{"compound": "NaCuSnO3", "space_group": "Pnma, #62", "method": "r²SCAN", "electrons per atom (filled shells, O 2p)": 5.1, "band centre from the valence band top (filled shells, O 2p) [eV]": -4.10}
{"compound": "C3H10ClNO3", "space_group": "P212121, #19", "method": "r²SCAN+rVV10", "mean electron mass [m_e]": 7.70}
{"compound": "Zr2CP", "space_group": "R-3m, #166", "method": "r²SCAN", "unscreened plasma energy of free electrons [eV]": 5.01, "least unscreened plasma energy over polarisations [eV]": 3.53, "lowest plasmon [eV]": 19.40, "sunlight absorbed by an opaque piece [%]": 52, "daylight through a 10 nm film [%]": 29, "width of hyperbolic range [eV]": 0.25}
{"compound": "ScMn2GeC", "space_group": "Cmcm, #63", "method": "r²SCAN", "electrons per atom (filled shells, Sc 3d)": 1.8, "band centre from the Fermi level (filled shells, Sc 3d) [eV]": -2.39, "electrons per atom (filled shells, Mn 3d)": 5.8, "band centre from the Fermi level (filled shells, Mn 3d) [eV]": -2.38, "electrons per atom (filled shells, Ge 4s)": 1.5, "band centre from the Fermi level (filled shells, Ge 4s) [eV]": -9.33}
{"compound": "C4H12AgNSe5", "space_group": "Cc, #9", "method": "r²SCAN+rVV10", "field gradient Vzz (Ag) [×10²¹ V/m²]": 6.11, "field gradient's asymmetry (Ag)": 0.18, "field gradient Vzz (N) [×10²¹ V/m²]": -0.189, "field gradient's asymmetry (N)": 0.74, "quadrupole coupling size (N) [MHz]": 0.094, "highest NQR line (N) [MHz]": 0.088}
{"compound": "Zr5Ir3", "space_group": "P63/mcm, #193", "method": "r²SCAN", "wavelength (dip in reflectance) [nm]": 400, "reflectance (dip in reflectance) [%]": 50}
{"compound": "ScPd3Ga", "space_group": "Cmcm", "method": "r²SCAN", "unscreened plasma energy of free electrons [eV]": 4.88, "least unscreened plasma energy over polarisations [eV]": 3.72, "lowest plasmon [eV]": 12.46, "sunlight absorbed by an opaque piece [%]": 41, "daylight through a 10 nm film [%]": 32, "width of hyperbolic range [eV]": 0.00}
{"compound": "Sb3TeI7", "space_group": "P3m1, #156", "method": "r²SCAN+rVV10", "energy of formation [eV/atom]": -0.33}
{"compound": "Rb4Np3ZrS8", "space_group": "R-3m, #166", "method": "r²SCAN+rVV10", "nearest neighbours (Zr–S) [Å]": 2.66, "nearest neighbours (Np–S) [Å]": 2.80, "nearest neighbours (Rb–S) [Å]": 3.27}
{"compound": "tetrafluorobenzene (C6H2F4)", "space_group": "P21/c, #14", "method": "r²SCAN+rVV10", "volume [Å³/atom]": 10.6, "experiment": "volume 11.81 Å³/atom (173 K, diffraction)"}
{"compound": "C12H8Cl2N4Ni", "space_group": "P21/c, #14", "method": "r²SCAN+rVV10", "mean Bader charge (Ni) [e]": 1.17, "mean Bader charge (C) [e]": 0.36, "mean Bader charge (N) [e]": -1.28, "mean Bader charge (H) [e]": 0.12, "mean Bader charge (Cl) [e]": -0.65}
{"compound": "double perovskite Ba2MgUO6", "method": "r²SCAN", "mean Bader basin volume (Ba) [Å³]": 22.6, "mean Bader basin volume (Mg) [Å³]": 4.7, "mean Bader basin volume (U) [Å³]": 13.5, "mean Bader basin volume (O) [Å³]": 14.0}